Compound & Symmetry & System & Method & Remark & Result & experiment \\
\hline
VF$_2$ (vanadium(II) fluoride) & #60 & (110) slab & r²SCAN & - & surface energy σ 0.77 J/m2 & - \\
Ag$_2$HgSiTe$_4$ & #31 & - & strained cells' levels (r²SCAN, without spin-orbit coupling) & - & DP constant for holes 2.9 eV & - \\
NaCu$_2$ScB$_2$S$_6$ & #147 & - & HSEsol & - & magnetization M 0.00 μB per atom & - \\
KSi3As3 & Pmn21 & - & r²SCAN+rVV10 & - & magnetization M 0.00 μB per atom & - \\
Ag$_3$Ge$_5$P$_6$ & #217 & temperature: 300 & Boltzmann equation in r²SCAN+rVV10 & - & average phonon linewidth-to-frequency ratio at 300 K from the Boltzmann transport equation with r2SCAN 5.31 % & - \\
Ag$_5$In$_{12}$Sn & #97 & - & r²SCAN & - & atomic volume 23.3 A^3/atom & - \\
SrRu$_2$O$_6$ & #162 & - & HSE06, on the structure from r²SCAN & - & electronic part of the relative permittivity (ε$_{el}$) 6.36 & - \\
GdCuO2 & P63/mmc & - & r²SCAN & - & largest atom-resolved magnetic moment 6.86 μB; spontaneous magnetization 0.00 T; magnetic energy difference ΔE = E$_{other}$ − E$_{FM}$ (lowest-energy other order) -4 meV per magnetic atom & - \\
Ca$_2$SnGeTe$_4$ & #74 & - & r²SCAN+rVV10 & - & calculated electronic band gap 0.33 eV & - \\
BaCdO2 & Pnma & (014) surface & r²SCAN & - & surface energy σ 0.88 J/m2 & - \\
Nb$_4$C$_3$N & #139 & - & r²SCAN & - & magnetization M 0.00 μB per atom & - \\
Li4Nd3Ge4 & Immm & (110) surface & r²SCAN & - & surface energy σ 1.07 J/m2 & - \\
Lu$_2$Ni$_2$O$_7$ & #227 & temperature: 300, grain: 50 & Boltzmann equation in r²SCAN+U & - & Tr(κ$_{ph}$)/3 at 300 K from the phonon Boltzmann equation at the r2SCAN+U level 8.64 W/mK; r2SCAN+U BTE phonon thermal conductivity κ$_{ph}$ in the direction of poorest heat conduction at 300 K 8.64 W/mK; κ$_{lat}$ anisotropy ratio (max/min) at 300 K from BTE calculations using r2SCAN with a Hubbard U correction 1.00; average phonon linewidth-to-frequency ratio at 300 K from the Boltzmann transport equation with r2SCAN+U 1.53 %; κ$_C$/(κ$_P$ + κ$_C$) at T = 300 K (r2SCAN+U phonon BTE) 5.78 %; κ$_l$,avg at T = 300 K and grain size d = 50 nm from r²SCAN+U 3.9 W/mK & - \\
CaPb$_4$Se$_5$ & #139 & - & HSE06 & - & calculated electronic band gap 1.09 eV & - \\
Cs$_2$Nd$_2$(SeO$_3$)(TeO$_3$)I$_4$ & #6 & - & HSE06 & - & atomic volume 32.4 A^3/atom & - \\
GeSiAs & #166 & temperature: 300 & r²SCAN+D4 & - & κ$_L$ along the highest-κ direction at 300 K (r2SCAN, BTE) 55.47 W/mK; isotope-pure κ$_{ph}$ at T = 300 K, averaged over directions (BTE, r2SCAN) 42.31 W/mK; relative weight of four-phonon processes in the scattering of heat-conducting phonons at 300 K (r2SCAN Boltzmann transport) 9.0 %; Λ at κ$_{cum}$/κ$_L$ = 0.5 (r2SCAN phonon BTE, 300 K) 188.3 nm; phononic thermal conductivity κ$_{ph}$ parallel to the crystallographic a axis at 300 K from the BTE at the r2SCAN level 55.47 W/mK; κ$_L$ along b at 300 K (r2SCAN, phonon BTE) 55.47 W/mK & - \\
KH & P63/mmc & - & r²SCAN & - & E$_f$ -0.26 eV atom⁻¹ & KH (NaCl type, Fm-3m): formation enthalpy -57.9 kJ/mol (298 K) \\
Sr$_3$CaB$_8$O$_{16}$ & #2 & - & HSE06 & - & calculated electronic band gap 7.48 eV & - \\
AgCuGa2O4 & P-6m2 & - & r²SCAN & - & phononic thermal conductivity κ$_{ph}$ parallel to the crystallographic a axis at 300 K from the BTE at the r2SCAN level 19.59 W/mK; κ$_L$ along b at 300 K (r2SCAN, phonon BTE) 19.59 W/mK; c-axis κ$_{lat}$ at 300 K from first-principles Boltzmann transport (r²SCAN) 27.65 W/mK; Λ at κ$_{cum}$/κ$_L$ = 0.5 (r2SCAN phonon BTE, 300 K) 65.0 nm; isotope-pure κ$_{ph}$ at T = 300 K, averaged over directions (BTE, r2SCAN) 22.72 W/mK; relative weight of four-phonon processes in the scattering of heat-conducting phonons at 300 K (r2SCAN Boltzmann transport) 10.0 % & - \\
MgPo (magnesium polonide) & #166 & (01-18) slab & r²SCAN+rVV10 & - & surface energy σ 0.44 J/m2 & - \\
SrPtAl$_4$Si$_2$ & #123 & spin-orbit: if heavy & the bands' velocities (r²SCAN, with PBEsol's spin-orbit correction) & - & plasma frequency (r2SCAN, with any SOC correction) 3.12 eV & - \\
FeZn$_3$ & #166 & - & a learned potential & - & MLIP-relaxed energy of the most stable alternative polymorph from a structure search relative to the MLIP-relaxed crystal -25 meV/atom & - \\
Ba$_2$TiO$_4$ (barium orthotitanate) & #42 & - & r²SCAN & - & static dielectric constant ε$_0$ 44.4 & - \\
HoCuO$_3$ & #62 & - & r²SCAN+U & 4f moments left out & largest atom-resolved magnetic moment 0.85 μB; spontaneous magnetization 0.00 T & - \\
GeSbPSe & #160 & - & r²SCAN+rVV10 & - & mass density 5.28 g/cm^3; energy relative to competing phases 51 meV/atom; cohesive energy 3.36 eV atom⁻¹; N(E$_F$) 0.10 per eV per atom & - \\
ScZr4Os5 & C2/m & (310) surface & r²SCAN & - & surface energy σ 2.79 J/m2 & - \\
ε-molybdenum(VI) oxide & - & - & r²SCAN+U & - & E$_f$ -1.87 eV atom⁻¹ & MoO3 (Pnma): formation enthalpy -745.3 kJ/mol (298 K, Kubaschewski thermochemical tables) \\
cristobalite-like boron phosphate & - & temperature: 300, mass of: B, mass: 31.0 & Boltzmann equation in r²SCAN, with B's mass set to 31 & - & off-diagonal share of the phonon thermal conductivity at 300 K from r2SCAN Boltzmann transport with one atomic species assigned a different mass 0.00 %; Γ$_{4ph}$/Γ$_{total}$ of heat-carrying phonons at 300 K (r2SCAN, BTE, mass of one element changed) 9.0 %; mean free path above which phonons carry half of the heat at 300 K (Boltzmann transport equation, r²SCAN, altered mass for one element) 51.1 nm; κ$_{ph}$,a (300 K, r2SCAN BTE, modified mass for one atomic species) 55.58 W/mK; κ$_L$ along b at 300 K (r2SCAN, phonon BTE, modified mass for one element) 55.58 W/mK; lattice thermal conductivity along the c axis at 300 K (BTE, r2SCAN, one element's mass modified) 45.36 W/mK & - \\
Mo3SBr3 & R-3 & - & r²SCAN & - & shear elastic modulus 9 GPa; elastic modulus 22 GPa & - \\
CaTe (calcium telluride) & #194 & - & r²SCAN & - & atomic volume 32.6 A^3/atom & CaTe (Fm-3m): volume 31.93 Å³/atom (diffraction) \\
Be$_2$GeSiN$_4$ & #115 & start: r²SCAN & G₀W₀@r²SCAN & - & lowest direct QP gap from one-shot GW starting from r2SCAN 5.35 eV; difference between the direct and fundamental band gaps (G0W0 from r2SCAN) 0.00 eV & - \\
PtSbAs & Pca21 & temperature: 300 & r²SCAN & - & κ$_L$ along the highest-κ direction at 300 K (r2SCAN, BTE) 17.86 W/mK; isotope-pure κ$_{ph}$ at T = 300 K, averaged over directions (BTE, r2SCAN) 17.60 W/mK; relative weight of four-phonon processes in the scattering of heat-conducting phonons at 300 K (r2SCAN Boltzmann transport) 2.6 %; Λ at κ$_{cum}$/κ$_L$ = 0.5 (r2SCAN phonon BTE, 300 K) 137.7 nm; phononic thermal conductivity κ$_{ph}$ parallel to the crystallographic a axis at 300 K from the BTE at the r2SCAN level 17.49 W/mK; κ$_L$ along b at 300 K (r2SCAN, phonon BTE) 17.04 W/mK & - \\